monoclinic VMgSiO5 (space group Cc, #9), Va(Mg)⁰, 32-atom host supercell by MGGAC -> calculated width of the largest electronic gap close to E_F 1.672 eV, calculated HOMO-LUMO energy gap ΔE_HL 0.076 eV
Sr2ScO3F (space group P4/nmm), neutral Sr vacancy (22-fold site), 28-atom cell by HSE06 -> calculated width of the largest electronic gap close to E_F 3.658 eV, calculated HOMO-LUMO energy gap ΔE_HL 1.332 eV, net μ_spin per cell 2 Bohr magnetons, maximum spin magnetic moment on a single atom 0.827 Bohr magnetons [lab value: undoped Sr2ScO3F (K2MgF4-type layered perovskite, I4/mmm): band gap = 5.38 eV (powder, diffuse reflectance spectroscopy)]